With DFT (PBEsol), we obtain for Co$_2$GaGe (Fm-3m) (under uniaxial strain of +2.25% in the [111] direction) a volume of 11.7 Å³/atom.
Calculations on Ir2AgRu4 (Imm2) with SevenNet-0 (machine-learned potential) (remark: doubtful: it relaxed to a cell whose proportions differ from the given one's by over 8%) yield a volume of 15.0 Å³/atom.
Calculations on Cu$_4$AgAl$_5$ (P4/mmm) (under uniaxial strain of -2.4% in the [110] direction) with DFT (PBEsol) yield a volume of 13.6 Å³/atom.
With r2SCAN+D3(BJ), we obtain for LiLu2NbO6 (P21/c) a volume of 11.4 Å³/atom.
With r2SCAN meta-GGA, we obtain for MgB$_2$GeO$_6$ (R-3) a volume of 8.7 Å³/atom.
With SevenNet-0 (machine-learned potential), we obtain for Nb$_2$Co$_3$Mo (R-3m) a volume of 13.9 Å³/atom.
Calculations on A15 V$_3$Pt ((001) in-plane biaxial strain of +1%) with MEAM (force field) yield a volume of 14.1 Å³/atom. Experimentally, unstrained V3Pt (Pm-3n) has a volume of 13.89 Å³/atom (diffraction).
With CHGNet 0.3.0 (machine-learned potential), we obtain for Y$_3$NiLiCuAl$_3$ (P-62c) ((0001) in-plane biaxial strain of +2.4%) a volume of 19.8 Å³/atom.
With r2SCAN meta-GGA, we obtain for Zr5TaRu8Ga2 (P2/m) (+0.8% biaxial strain in the (100) plane) a volume of 16.3 Å³/atom.
Calculations on ScInTe$_3$ (Cmc2$_1$) with rev-vdW-DF2 yield a volume of 32.8 Å³/atom.
With BEEF-vdW, we obtain for AgAu$_5$In$_4$Sb$_4$ (P-1) a volume of 26.1 Å³/atom.
With r2SCAN meta-GGA, we obtain for Mg$_2$Pb$_3$Se$_3$S$_2$ (Imm2) (under uniaxial strain of -0.75% in the [100] direction) a volume of 25.0 Å³/atom.
Calculations on Rb$_2$BaZn$_2$S$_4$ (P-1) (ordering with P-1 symmetry, 50% of pairs unlike) with PET-MAD-S 1.6 (machine-learned potential) yield a volume of 28.2 Å³/atom.
With r2SCAN meta-GGA, we obtain for ScTiFe$_2$ (P4/mmm) (remark: doubtful) a volume of 15.3 Å³/atom.
With PET-OMAD-S+D3(BJ) (machine-learned potential), we obtain for CaCuAuGeS$_4$ (C2) a volume of 19.0 Å³/atom.
Calculations on ZrS$_2$ (zirconium disulfide) (P6$_3$mc) with rev-vdW-DF2 yield a volume of 22.7 Å³/atom.
With r2SCAN meta-GGA, we obtain for LaPbBi$_2$ (P4/mmm) a volume of 31.2 Å³/atom.
Calculations on Sr6AsP2At3 (C2/m) (C2/m order with 33% unlike pairs) with PET-MAD-S 1.6 (machine-learned potential) yield a volume of 37.2 Å³/atom.
Calculations on CdTeSe$_2$ (C2/m) with optB88-vdW yield a volume of 27.7 Å³/atom.
Calculations on TiWNiCu (Pm) with SevenNet-0 (machine-learned potential) (remark: doubtful: it relaxed to a cell whose proportions differ from the given one's by over 8%) yield a volume of 13.6 Å³/atom.
Calculations on FePtPd$_3$Ir$_3$ (Pmm2) (all spins aligned parallel) with DFT (PBEsol) yield a volume of 14.0 Å³/atom.
With PET-OMat-S (machine-learned potential), we obtain for Gd$_2$Cu$_2$AlGa$_5$ (Amm2) a volume of 18.4 Å³/atom.
With r2SCAN+D4, we obtain for XeF$_2$ (xenon difluoride) (I4/mmm) a volume of 21.0 Å³/atom.
With CHGNet 0.3.0 (machine-learned potential), we obtain for Heusler HfNi$_2$Sn a volume of 15.5 Å³/atom. Experimentally, HfNi2Sn (Fm-3m) has a volume of 15.19 Å³/atom (diffraction).